* TaB (space group Cmcm), +1% biaxial strain in the (001) plane: r2SCAN volume 11.4 Å³ per atom [experimental value: unstrained TaB (Cmcm): volume 11.21 Å³/atom (diffraction)]